Relaxed structures from a DFT study of Pd on Zn's site in ZnO (P63mc)

They can include metastable forms and reference structures, such as a clean host or a free molecule. Learned potentials proposed many of the starting structures, and made any amorphous part.

A periodic cell (O36PdZn35, atomic moments summing to 1.9 μB), relaxed in r2SCAN with forces of up to 0.11 eV/Å left:
72
Lattice="9.7064 0 0 4.8532 8.406 0 0 0 10.4233" pbc="T T T"
Zn 7.986 4.718 0.045
Zn 6.463 7.354 0.043
O 3.241 1.858 1.964
O 6.478 1.868 1.967
O 9.727 1.886 1.982
O 4.828 4.656 1.963
O 8.059 4.673 2.007
O 11.319 4.684 1.966
O 6.456 7.447 2.005
O 9.704 7.471 1.96
O 12.945 7.48 1.967
Zn 1.619 0.921 2.583
Zn 4.864 0.928 2.591
Zn 8.108 0.946 2.57
Zn 3.209 3.721 2.599
Zn 6.44 3.725 2.611
Zn 9.697 3.751 2.588
Zn 4.827 6.517 2.61
Zn 8.098 6.546 2.615
Zn 11.325 6.553 2.594
O 1.629 0.934 4.566
O 4.871 0.938 4.566
O 8.116 0.95 4.558
O 3.232 3.735 4.571
O 6.461 3.739 4.579
O 9.71 3.748 4.57
O 4.851 6.528 4.577
O 8.104 6.547 4.58
O 11.336 6.553 4.57
Zn 3.252 1.868 5.191
Zn 6.492 1.872 5.193
Zn 9.733 1.884 5.202
Zn 4.847 4.667 5.213
Zn 8.084 4.677 5.189
Zn 11.331 4.686 5.193
Zn 6.473 7.467 5.184
Zn 9.719 7.48 5.21
Zn 12.956 7.49 5.193
O 6.456 7.432 7.149
O 3.251 1.86 7.165
O 6.483 1.865 7.168
O 9.742 1.888 7.198
O 4.828 4.654 7.187
O 8.051 4.674 7.154
O 11.324 4.685 7.167
O 9.701 7.468 7.183
O 12.946 7.481 7.169
Zn 1.652 0.883 7.768
Zn 4.866 0.93 7.808
Zn 8.103 0.94 7.79
Zn 3.208 3.719 7.803
Zn 6.453 3.729 7.807
Zn 9.682 3.787 7.781
Zn 4.84 6.523 7.806
Zn 8.077 6.53 7.818
Zn 11.327 6.548 7.808
O 1.838 0.704 9.718
O 9.626 4.035 9.733
O 4.917 0.941 9.78
O 8.105 0.941 9.763
O 3.174 3.697 9.784
O 6.432 3.739 9.785
O 4.837 6.497 9.784
O 8.105 6.544 9.783
O 11.362 6.59 9.78
Pd 9.941 1.996 10.25
Zn 3.284 1.826 10.414
Zn 6.518 1.879 10.418
Zn 4.793 4.632 10.411
Zn 11.321 4.735 10.416
Zn 9.715 7.476 10.401
Zn 12.977 7.504 10.417

A periodic cell (O36PdZn35, charge -2), relaxed in r2SCAN with forces of up to 0.15 eV/Å left:
72
Lattice="9.7064 0 0 4.8532 8.406 0 0 0 10.4233" pbc="T T T"
Zn 3.164 1.865 0.029
Zn 4.851 4.677 -0.001
Zn 6.439 7.546 0.036
Pd 10.262 1.554 0.385
O 3.306 1.875 2.037
O 6.44 1.888 1.969
O 4.85 4.673 1.976
O 8.058 4.691 1.971
O 11.336 4.693 1.983
O 6.497 7.408 2.042
O 9.727 7.462 1.97
O 12.933 7.462 1.984
O 9.564 1.957 2.331
Zn 1.61 0.938 2.538
Zn 4.879 0.908 2.608
Zn 8.001 0.908 2.607
Zn 3.231 3.74 2.584
Zn 6.467 3.738 2.6
Zn 9.691 3.834 2.605
Zn 4.842 6.537 2.589
Zn 8.124 6.53 2.61
Zn 11.33 6.538 2.614
O 1.629 0.936 4.543
O 4.879 0.912 4.586
O 8.032 0.91 4.6
O 6.473 3.742 4.586
O 3.237 3.767 4.566
O 9.709 3.805 4.6
O 4.831 6.532 4.571
O 8.125 6.54 4.588
O 11.323 6.547 4.594
Zn 3.26 1.883 5.118
Zn 9.674 1.893 5.058
Zn 6.476 7.46 5.122
Zn 6.462 1.881 5.247
Zn 4.857 4.676 5.219
Zn 8.083 4.685 5.246
Zn 11.337 4.685 5.239
Zn 12.941 7.472 5.239
Zn 9.721 7.475 5.266
O 9.67 1.885 7.042
O 3.271 1.895 7.078
O 6.463 7.414 7.079
O 6.45 1.873 7.203
O 4.844 4.67 7.186
O 8.071 4.676 7.202
O 11.324 4.675 7.198
O 9.698 7.473 7.234
O 12.94 7.467 7.199
Zn 1.594 0.934 7.55
Zn 8.114 0.96 7.838
Zn 3.223 3.716 7.822
Zn 6.461 3.736 7.835
Zn 9.694 3.69 7.84
Zn 4.86 6.546 7.825
Zn 4.821 0.951 7.855
Zn 8.055 6.543 7.858
Zn 11.327 6.534 7.866
O 1.877 0.783 9.41
O 8.011 0.914 9.748
O 9.698 3.848 9.742
O 4.837 0.96 9.821
O 3.255 3.738 9.785
O 6.458 3.753 9.798
O 4.86 6.527 9.788
O 11.344 6.541 9.828
O 8.061 6.556 9.821
Zn 6.5 1.877 10.408
Zn 11.31 4.629 10.411
Zn 8.106 4.659 10.409
Zn 9.707 7.479 10.4
Zn 12.979 7.53 10.415

A periodic cell (O36PdZn35, charge -1, atomic moments summing to 0.9 μB), relaxed in r2SCAN with forces of up to 0.16 eV/Å left:
72
Lattice="9.7064 0 0 4.8532 8.406 0 0 0 10.4233" pbc="T T T"
Pd 10.193 1.638 0.353
O 3.238 1.878 1.994
O 6.418 1.889 1.974
O 4.849 4.684 1.975
O 8.047 4.713 1.972
O 11.321 4.692 1.979
O 6.462 7.504 1.973
O 9.707 7.474 1.969
O 12.926 7.472 1.975
O 9.556 1.97 2.319
Zn 4.835 0.925 2.596
Zn 7.984 0.913 2.621
Zn 1.578 0.982 2.611
Zn 6.463 3.74 2.608
Zn 3.226 3.752 2.584
Zn 9.675 3.857 2.636
Zn 11.317 6.546 2.611
Zn 4.843 6.553 2.576
Zn 8.079 6.568 2.583
O 1.62 0.946 4.586
O 4.861 0.923 4.571
O 8.036 0.916 4.604
O 6.474 3.744 4.589
O 3.237 3.766 4.562
O 9.706 3.8 4.618
O 4.839 6.539 4.553
O 8.102 6.545 4.561
O 11.319 6.543 4.588
Zn 3.257 1.892 5.148
Zn 9.664 1.895 5.116
Zn 6.469 7.465 5.146
Zn 6.453 1.879 5.241
Zn 4.857 4.682 5.211
Zn 11.338 4.686 5.248
Zn 9.709 7.476 5.235
Zn 12.94 7.471 5.227
Zn 8.078 4.694 5.25
O 3.276 1.889 7.108
O 9.686 1.863 7.091
O 6.473 7.413 7.106
O 6.462 1.869 7.2
O 4.853 4.668 7.182
O 8.088 4.661 7.211
O 11.327 4.665 7.209
O 9.703 7.47 7.206
O 12.943 7.459 7.189
Zn 1.615 0.924 7.594
Zn 4.842 0.939 7.841
Zn 8.108 0.941 7.84
Zn 3.236 3.722 7.821
Zn 6.466 3.73 7.834
Zn 9.705 3.682 7.842
Zn 4.857 6.539 7.816
Zn 8.078 6.532 7.837
Zn 11.326 6.534 7.842
O 1.873 0.785 9.479
O 4.867 0.945 9.809
O 8.028 0.892 9.757
O 3.264 3.742 9.79
O 6.476 3.744 9.802
O 9.729 3.752 9.772
O 4.872 6.53 9.788
O 8.112 6.51 9.805
O 11.339 6.521 9.808
Zn 3.225 1.871 10.415
Zn 6.52 1.867 10.415
Zn 8.136 4.622 10.412
Zn 11.318 4.635 10.41
Zn 4.871 4.675 10.42
Zn 6.491 7.479 10.397
Zn 9.726 7.477 10.404
Zn 12.965 7.499 10.406

A periodic cell (O36PdZn35), relaxed in HSE06 with forces of up to 0.12 eV/Å left:
72
Lattice="9.7064 0 0 4.8532 8.406 0 0 0 10.4233" pbc="T T T"
Zn 3.297 1.796 0.019
Zn 11.292 4.76 0.019
Zn 7.931 4.71 0.059
Zn 6.427 7.316 0.059
O 9.782 1.911 1.939
O 3.258 1.845 1.983
O 6.497 1.865 1.966
O 4.812 4.646 1.964
O 8.048 4.674 2.017
O 11.316 4.7 1.983
O 6.455 7.434 2.018
O 9.703 7.469 1.964
O 12.953 7.495 1.966
Zn 8.168 0.979 2.533
Zn 1.617 0.918 2.583
Zn 4.889 0.925 2.599
Zn 3.196 3.712 2.603
Zn 6.43 3.722 2.607
Zn 9.693 3.742 2.583
Zn 4.821 6.509 2.607
Zn 8.1 6.543 2.624
Zn 11.335 6.572 2.599
O 8.124 0.955 4.545
O 1.623 0.921 4.579
O 4.869 0.93 4.577
O 3.211 3.722 4.581
O 6.444 3.733 4.58
O 9.698 3.747 4.578
O 4.837 6.516 4.58
O 8.096 6.542 4.592
O 11.329 6.554 4.577
Zn 3.245 1.852 5.197
Zn 6.496 1.861 5.186
Zn 9.732 1.883 5.204
Zn 4.827 4.655 5.215
Zn 8.066 4.668 5.183
Zn 11.314 4.686 5.197
Zn 6.458 7.454 5.183
Zn 9.709 7.474 5.218
Zn 12.948 7.498 5.186
O 3.24 1.84 7.182
O 6.484 1.863 7.164
O 9.753 1.894 7.214
O 4.805 4.641 7.193
O 8.036 4.67 7.159
O 11.303 4.687 7.182
O 6.446 7.424 7.159
O 9.694 7.464 7.195
O 12.945 7.484 7.164
Zn 1.646 0.862 7.779
Zn 4.875 0.929 7.809
Zn 8.107 0.943 7.804
Zn 3.185 3.706 7.801
Zn 6.437 3.724 7.808
Zn 9.659 3.795 7.779
Zn 4.826 6.513 7.808
Zn 8.072 6.527 7.819
Zn 11.332 6.558 7.809
O 8.155 0.974 9.749
O 1.77 0.684 9.783
O 4.915 0.933 9.786
O 3.111 3.664 9.791
O 6.389 3.73 9.786
O 9.567 3.991 9.783
O 4.807 6.47 9.787
O 8.083 6.535 9.79
O 11.354 6.592 9.786
Pd 10.139 2.116 10.106
Zn 6.557 1.863 10.408
Zn 4.747 4.609 10.413
Zn 9.7 7.468 10.406
Zn 12.981 7.55 10.408

A periodic cell (O36PdZn35), relaxed in DD-RSH-CAM:
72
Lattice="9.7064 0 0 4.8532 8.406 0 0 0 10.4233" pbc="T T T"
Zn 7.982 4.712 0.035
Zn 6.454 7.358 0.036
O 3.245 1.85 1.974
O 6.488 1.865 1.971
O 9.754 1.895 1.993
O 4.827 4.654 1.963
O 8.061 4.672 2.005
O 11.315 4.686 1.975
O 6.46 7.446 2.005
O 9.704 7.47 1.962
O 12.949 7.488 1.971
Zn 1.629 0.915 2.602
Zn 4.872 0.927 2.593
Zn 8.128 0.956 2.576
Zn 3.21 3.72 2.59
Zn 6.442 3.729 2.603
Zn 9.697 3.754 2.602
Zn 4.833 6.515 2.603
Zn 8.098 6.542 2.61
Zn 11.328 6.557 2.593
O 1.624 0.927 4.588
O 4.866 0.931 4.572
O 8.114 0.949 4.572
O 3.221 3.728 4.571
O 6.452 3.736 4.578
O 9.704 3.745 4.588
O 4.843 6.522 4.578
O 8.098 6.543 4.58
O 11.328 6.551 4.572
Zn 3.247 1.861 5.194
Zn 6.485 1.867 5.19
Zn 9.728 1.881 5.216
Zn 4.834 4.659 5.211
Zn 8.072 4.673 5.184
Zn 11.325 4.684 5.194
Zn 6.465 7.456 5.183
Zn 9.71 7.474 5.211
Zn 12.948 7.485 5.19
O 3.244 1.854 7.175
O 6.479 1.867 7.169
O 9.742 1.888 7.219
O 4.823 4.652 7.189
O 8.05 4.674 7.157
O 11.317 4.683 7.175
O 6.455 7.434 7.156
O 9.7 7.467 7.19
O 12.946 7.479 7.169
Zn 1.651 0.879 7.781
Zn 4.867 0.932 7.805
Zn 8.1 0.94 7.779
Zn 3.203 3.716 7.807
Zn 6.451 3.731 7.804
Zn 9.677 3.791 7.782
Zn 4.839 6.521 7.804
Zn 8.077 6.53 7.814
Zn 11.331 6.55 7.805
O 8.096 0.938 9.749
O 1.776 0.724 9.757
O 4.895 0.934 9.782
O 3.167 3.696 9.792
O 6.423 3.734 9.786
O 9.606 3.979 9.757
O 4.827 6.496 9.786
O 8.091 6.539 9.784
O 11.345 6.575 9.782
Pd 9.924 1.993 10.24
Zn 3.272 1.821 10.42
Zn 6.504 1.873 10.415
Zn 4.788 4.632 10.407
Zn 11.303 4.726 10.421
Zn 9.702 7.469 10.4
Zn 12.963 7.498 10.415
